| Compound | Space group | Case | Method | Remark | Static dielectric constant | experiment |
|---|---|---|---|---|---|---|
| monoclinic Sc2C3N6 | C2/m | - | DFT-PBEsol | - | 15.0 | - |
| monoclinic Ca3MgPSbI2 | Pm | fixed Ca3MgPAsI2 cell | DFT (r2SCAN) | doubtful | 11.3 | - |
| monoclinic MgPbCdO2ICl | Cm | - | DFT-PBEsol | - | 15.4 | - |
| alpha-Ga2O3 | R-3c | -1.2% biaxial strain in the (10-10) plane | DFT (r2SCAN) | - | 13.7 | Ga2O3 (alpha, corundum, R-3c): static permittivity = 18.01 (film, along c, 300 K, infrared ellipsometry with LST relation) |
| rhombohedral LaBiAl2O6 | R3 | (0001) in-plane biaxial strain of +3% | r2SCAN+D4 | - | 69.6 | - |
| orthorhombic InAl3N4 | Pmm2 | - | r2SCAN+D3(BJ)-ATM | - | 8.9 | - |
| monoclinic Sr6Te2S3Se | C2 | - | DFT-PBEsol | - | 13.1 | - |
| triclinic AgAuAlAsS4 | P1 | - | DFT-PBEsol | doubtful | 14.7 | - |